Calculated properties

1. SnGeSi2O8 in P3, at 2 GPa: rigid-ion Morse (force field) average volume per atom 18.6 Å³/atom
2. Ba2TiSnO6 in Pmm2, +0.8% uniaxial strain along [001]: PBE strain energy Es 0.333 meV/atom, uniaxial stress (+ tensile, − compressive) 1.075 GPa
3. TiSn3O8 in Immm, -1.5% uniaxial strain along [100]: PBE (remark: without LO-TO splitting) ω_max(Γ) 721 cm-1
4. AuBiOSe in R3m: PBE formation energy -0.26 eV atom⁻¹
5. Mn2PdPtNi4 in Pmm2, #25: PBEsol average volume per atom 12.0 Å³/atom
6. PtIr3SiGe3 in Pm, #6: SevenNet-l3i5 (machine-learned potential) (remark: without LO-TO splitting) ω_max(Γ) 344 cm-1
7. rock-salt LaS in Fm-3m, at 2 GPa: PBE mean density of states in a window of roughly ±0.2 eV centred on EF 0.568 states/eV per atom, mean carrier speed at the Fermi energy 6.979 10⁵ m/s, ħω_p (directional average) 5.803 eV, orientation-averaged ρλ product 11.09 10⁻¹⁶ Ω m²
8. Ba3HfTi2O9 in P4/mmm, #123, -1% uniaxial strain along [001]: PBE electron band mass 0.68 m_0
9. TiNbAlC in P63mc: optB88-vdW mean density of states in a window of roughly ±0.2 eV centred on EF 0.348 states/eV per atom
10. ordered Si2.5Ge0.5Sb4 in Pm, #6, +3% uniaxial strain along [100]: LDA (remark: doubtful) mean density of states in a window of roughly ±0.4 eV centred on EF 0.312 states/eV per atom
11. InVO4 in Cmmm: PBEsol mh* (harmonic average over directions) 1.879 m_0
12. HfPtS2Se2 in P2/m, #10, +3.38% shear strain between [001] and [010]: HSE03 computed smallest valence-to-conduction band gap at the same k-point 1.318 eV
13. MgGeO3 in R32, #155, +1.6% biaxial strain in the (11-20) plane: r2SCAN lattice parameter along the a axis 5.038 Å, c 13.56 Å, theoretical density 4.911 g/cm3, ⟨dNN⟩ 1.931 Å, min. Mg–1NN distance 1.976 Å, distance from magnesium to the furthest atom in its first coordination sphere 2.223 Å; vs measured: unstrained MgGeO3 (ilmenite, R-3): density 4.97 g/cm³
14. Sr2ZrSnO6 in I4/m, #87, +2.25% biaxial strain in the (001) plane, other dimensions held: vdW-DF-cx computed Eg 3.63 eV
15. Ba2PbSnO6 in P4/mmm, #123: r2SCAN average volume per atom 15.0 Å³/atom
16. ordered In0.25Ga0.75Se in P3m1, #156: PBE+D3(BJ) formation energy -0.52 eV atom⁻¹
17. TiN in Fm-3m, #225, on the lattice of HfN: SevenNet-0 (machine-learned potential) vL (polycrystal) 6.485 km s⁻¹, polycrystalline transverse sound velocity 3.775 km s⁻¹, θD from elastic constants 549.6 K; vs measured: unstrained TiN (rock-salt (B1), Fm-3m): Debye temperature 636 K
18. BiSbTe3, freestanding sheet, +0.75% uniaxial strain in its plane, at right angles to a shortest lattice vector: CHGNet 0.3.0 (machine-learned potential) strain energy Es 0.084 meV/atom, uniaxial stress (tension positive) 0.095 N/m
19. In2ClBr in R-3m: PET-OMat-S (machine-learned potential) arithmetic mean of the Voigt and Reuss shear moduli 5.27 GPa, Young's modulus (Voigt–Reuss–Hill average) 14.32 GPa, elastic constant C11 23.91 GPa, elastic constant C12 12.38 GPa, elastic constant C13 15.09 GPa, elastic constant C33 20.32 GPa
20. Pt3NiCu8 in Pmmm, #47, +1.5% uniaxial strain along [100]: PBEsol lattice parameter along the a axis 3.720 Å, unit-cell parameter b 3.657 Å, c 10.92 Å, theoretical density 12.89 g/cm3, ⟨dNN⟩ 2.574 Å, min. Cu–1NN distance 2.560 Å
21. zinc-blende CdS in F-43m, #216: PET-OMat-S (machine-learned potential) vL (polycrystal) 4.133 km s⁻¹, polycrystalline transverse sound velocity 2.011 km s⁻¹, θD from elastic constants 226.7 K; vs measured: CdS (P63mc): longitudinal speed of sound 4.5 km/s (single crystal, 300 K, piezoelectrically active mode), Debye temperature 219 K; CdS (hexagonal, point group 6mm, P63mc): transverse speed of sound 1800 m/s, or 1.8 km/s (single crystal, shear mode)
22. cubic SrHfO3 in Pm-3m, #221: WC VRH Poisson's ratio 0.251, vL (polycrystal) 6.417 km s⁻¹, polycrystalline transverse sound velocity 3.700 km s⁻¹, θD from elastic constants 508.8 K; vs measured: SrHfO3 (orthorhombic perovskite, Pnma): longitudinal speed of sound 6118 m/s (ceramic, 298 K, 91% dense, ultrasonic pulse-echo), transverse speed of sound 3531 m/s, or 3.531 km/s (ceramic, 298 K, 91% dense, ultrasonic pulse-echo), Debye temperature 490 K (ceramic, from elastic constants, 91% dense, ultrasonic pulse-echo)
23. SrMgTe2 in P4/mmm: PBEsol incompressibility 40 GPa
24. VW3 in Cmmm, #65, +2.4% biaxial strain in the (010) plane, other dimensions held: r2SCAN mean density of states in a window of roughly ±0.2 eV centred on EF 0.497 states/eV per atom, mean carrier speed at the Fermi energy 5.515 10⁵ m/s, half-trace of the in-plane stress tensor (compression negative) 13.80 GPa
25. PbTe in P6_3/mmc, #194: BLYP average volume per atom 47.1 Å³/atom; vs measured: PbTe (Fm-3m): volume 33.73 Å³/atom (diffraction)
26. Na2VF6 in C2/m, #12: PBE shortest interatomic distance involving V 1.853 Å
27. WC-type NbN, at 5 GPa: r2SCAN average volume per atom 10.7 Å³/atom; vs measured: NbN (P-6m2) at ambient pressure: volume 10.44 Å³/atom (diffraction)
28. MgZn3Cd2O6 in Cm, +2% biaxial strain in the (100) plane, other dimensions held: PW91 computed smallest valence-to-conduction band gap at the same k-point 0.630 eV
29. PtPd2NiSi4 in Pm, #6: PBE average volume per atom 14.6 Å³/atom
30. Co4NiSi10 in C2/m, #12, -3.6% uniaxial strain along [010]: PBEsol mean density of states in a window of roughly ±0.4 eV centred on EF 0.287 states/eV per atom
31. Sn3Se2S4 in P-1, #2: WC (remark: doubtful: it includes the strain energy of another functional's geometry) formation energy -0.47 eV atom⁻¹
32. Sc2Ta2GaAs in F222, #22: PBE average volume per atom 18.3 Å³/atom